Simulation summary

| Formula | Symmetry | Case | Method | Remark | Result | measured |
|---|---|---|---|---|---|---|
| half-Heusler HfIrAs | F-43m | - | DFT (PBEsol) | - | bulk modulus 178 GPa | - |
| Ni2AgSn | Cmcm | - | hybrid DFT (HSE06) | doubtful: it includes the strain energy of another functional's geometry | E_f -0.1 eV atom⁻¹ | - |
| monoclinic Ga2SbSe | C2/m | - | PET-OMAD-S (machine-learned potential) | - | average volume per atom 22 Å3/atom | - |
| YZnAs | P-6m2 | - | SCAN | doubtful: it includes the strain energy of another functional's geometry | E_f -0.9 eV atom⁻¹ | - |
| trigonal SrCuO6I | P312 | uniaxial strain ∥ [1-100]: +0.75% | r2SCAN+D4 | - | average volume per atom 14 Å3/atom | - |
| cubic Y-Pt-Au compound Y2PtAu | Fm-3m | - | PET-OMAD-S (machine-learned potential) | - | average volume per atom 21 Å3/atom | - |
| cubic hafnium tin hydride Hf3SnH | Pm-3m | - | DFT (r2SCAN) | - | average volume per atom 17 Å3/atom | - |
| trigonal diarsenic triselenide | P-3m1 | biaxial ε_∥ = +2.4%, (0001) plane | HSE06+D3 | - | unit-cell parameter a 3.825 Å; c lattice constant 9.442 Å; ρ_calc 5.368 g/cc; average nearest-neighbor distance 2.656 Å; min. Se–1NN distance 2.621 Å; maximum first-shell Se–neighbour separation r_max 2.796 Å | unstrained As2Se3 (monoclinic, P21/c): density = 4.85 g/cm³ (single crystal, 293 K) |
| rhombohedral strontium gold germanide Sr2Au3Ge | R-3m | - | SCAN+rVV10 | - | average volume per atom 22 Å3/atom | - |
| orthorhombic vanadium zirconium titanium nitride VZr2TiN4 | Cmmm | in the HfZr2TiN4 lattice | mTASK | doubtful | net magnetic moment μ 0.2 μ_B/atom | - |
| 2H-tantalum disulphide | - | uniaxial strain ∥ [1-100]: +1.5% | rev-vdW-DF2 | - | average volume per atom 19 Å3/atom | unstrained TaS2 (P63/mmc): volume = 19.18 Å³/atom (diffraction) |
| tetragonal Y-In compound YIn3 | I4/mmm | - | DFT (r2SCAN) | - | unit-cell parameter a 4.461 Å; c lattice constant 10.07 Å; ρ_calc 7.183 g/cc; average nearest-neighbor distance 3.155 Å | - |